Computed values

[r²SCAN+rVV10] TiAg3F7 [R3m, rhombohedral], neutral F self-interstitial (F_i), 33 atoms per supercell: net spin magnetization integrated over the cell = 1 Bohr magnetons, largest on-site spin moment = 0.227 Bohr magnetons
[PET-MAD-S 1.6 (machine-learned potential)] Hg2Fr8AsP3 [Pm, monoclinic]: atomic volume = 46 Å3/atom
[hybrid DFT (HSE06)] Fe3Sn [P63/mmc], (10-10) surface, 13.9 Å film: theoretical VBM–CBM gap = 0.0 eV
[hybrid DFT (HSE06)] (110) Al4InCo5 surface [P4/mmm, tetragonal], t_film = 6.0 Å: theoretical VBM–CBM gap = 0.0 eV
[hybrid DFT (HSE06)] (100) ZnScMg2 surface [I4/mmm, tetragonal], t_film = 11.3 Å (remark: doubtful): DOS within ~0.2 eV of E_F = 0.596 states/eV per atom
[N12] Ru2Ge3 [P-4c2], Ag substituting for Ru (site 1 of 3), 1 in 16 (remark: doubtful: it includes the strain energy of another functional's geometry): substitution energy E_sub = 3.6 eV
[DFT (r2SCAN)] Cu6AuSn [P-6m2]: DOS within ~0.4 eV of E_F = 0.294 states/eV per atom
[DFT (PBEsol)] Pt4YGe [Pmma, orthorhombic]: B_0 = 186 GPa
[DD-r²SCANH] Zn4S2SeTe [P-4m2]: theoretical width of the largest electronic gap close to E_F = 2.475 eV, theoretical electronic gap between occupied and empty levels = 2.475 eV
[sX-LDA] chalcopyrite CuBS2: theoretical width of the largest electronic gap close to E_F = 2.726 eV, theoretical electronic gap between occupied and empty levels = 2.726 eV; vs lab value: optical gap 3.61 eV (at an unstated temperature, by diffuse reflectance, on a powder)
[r²SCAN+rVV10] Sr2Mg2GaSn [P21/m]: enthalpy of formation = -0.5 eV atom⁻¹
[HISS] Y4Al4O11 [Pm]: theoretical width of the largest electronic gap close to E_F = 3.523 eV, theoretical electronic gap between occupied and empty levels = 3.223 eV
[PBEsol+D3] (110) AuNaC2 surface [P4/mmm, tetragonal], t_film = 7.9 Å (remark: doubtful: it includes the strain energy of another functional's geometry): γ_surf = 0.4 J m⁻²
[OFR2] Ti3Pt [Pm-3n], Ag substituting for Ti, 1 in 24: DOS within ~0.4 eV of E_F = 1.128 states/eV per atom
[PBE0] Ga3InP2As2 [R3m, rhombohedral], neutral Ga antisite on the P site (Ga_P) (site 3 of 4), 48 atoms per supercell (remark: doubtful: the moment doesn't fit the electron count, so bands are partly filled on this k-mesh): theoretical width of the largest electronic gap close to E_F = 0.581 eV, theoretical electronic gap between occupied and empty levels = 0.000 eV, net spin magnetization integrated over the cell = 1 Bohr magnetons, largest on-site spin moment = 0.140 Bohr magnetons
[sX-LDA] (11-20) SnCdPbS3 surface [P3m1, trigonal], t_film = 4.0 Å: theoretical VBM–CBM gap = 2.2 eV
[vdW-DF2] (10-10) In3AuCa3Ge2 surface [P-62m, hexagonal], t_film = 12.7 Å: DOS within ~0.2 eV of E_F = 0.366 states/eV per atom
[vdW-DF3-opt1] Zn3BiI3 [Pm]: theoretical VBM–CBM gap = 0.2 eV
[AM05] WCo4NiSi9 [R3m], neutral Ni interstitial, 45-atom cell: DOS within ~0.4 eV of E_F = 0.330 states/eV per atom
[DFT (r2SCAN)] RuSc6P2 [P31m, trigonal], Zr-on-Sc substitution (Zr_Sc) (11-fold site), site fraction 1/18: cell length a = 7.205 Å, unit cell dimension c = 3.860 Å, avg. dopant–NN distance (11 neighbors) = 3.057 Å, volume change per atom = -0.096 %
[HSE06+D3(BJ)] Zr3HfS6Se2 [Cm, monoclinic], Bi-on-Se substitution (Bi_Se) (site 1 of 2), 12.5% Bi doping: theoretical width of the largest electronic gap close to E_F = 0.462 eV, theoretical electronic gap between occupied and empty levels = 0.000 eV
[MACE-MPA-0 (machine-learned potential)] Ga5N4As [R3m, rhombohedral], C-on-N substitution (C_N) (site 2 of 4), site fraction 1/16: substitution energy E_sub = 2.3 eV
[WC] Au3SrSi2 [C2/m, monoclinic]: DOS within ~0.4 eV of E_F = 0.375 states/eV per atom
[MACE-MPA-0 (machine-learned potential)] TiIrGe [P-62c], Pb substituting for Ge, 1 in 12: substitution energy E_sub = 1.6 eV